compound; symmetry; system; method; remark; volume per atom [A^3/atom]; expt.
W3VMn8; P3m1; -; r2SCAN; -; 12.0; -
Pd2Si; P-62m; -; PBEsol; -; 13.9; volume = 13.94 Å³/atom (diffraction)
V3NbFe2; P4/mmm; -; r²SCAN+rVV10; doubtful; 13.7; -
tetragonal sodium zinc antimonide; No. 129; -; PBEsol; -; 23.8; volume = 24.61 Å³/atom (diffraction)
C12H9NOS2; P21/c; -; HSE06+D3(BJ); doubtful: the cell isn't fully relaxed; 10.8; volume = 11.04 Å³/atom (100 K, diffraction)
orthorhombic tantalum(V) nitride; -; uniaxial strain ε = +3% along [001]; PET-OMat-S (machine-learned potential); -; 13.2; unstrained Ta3N5 (Cmcm): volume = 12.73 Å³/atom (diffraction)
monoclinic ordered ZnSe0.2Te0.8; No. 8; uniaxial strain ε = +1% along [001]; PBEsol; -; 26.9; -
Cu7Cd; Fm-3m; at 20 GPa; GFN1-xTB (tight binding); -; 12.1; -
Ca2HgO3; P-3m1; -; r2SCAN; -; 14.1; -
tetragonal Cs3Au2I; No. 123; -; vdW-DF2; -; 46.7; -
rhombohedral ordered Mg0.5Hg0.5SnO3; No. 146; -; r2SCAN; -; 12.3; -
tetragonal CrRh6Sn; No. 123; -; rVV10; -; 14.9; -
monoclinic NbW3SSe7; No. 8; -; r²SCAN+D3(BJ); -; 20.5; -
Ru5Al2In; Cmmm; -; PET-OMat-S (machine-learned potential); -; 14.7; -
InGaO3; Cmc21; +2% biaxial strain in the (010) plane; r²SCAN+D3(BJ); -; 12.5; unstrained InGaO3 (P63/mmc): volume = 11.42 Å³/atom (diffraction)
magnesioferrite (magnesium ferrite); -; -; PBEsol; not the ground state; 10.5; volume = 10.43 Å³/atom (diffraction)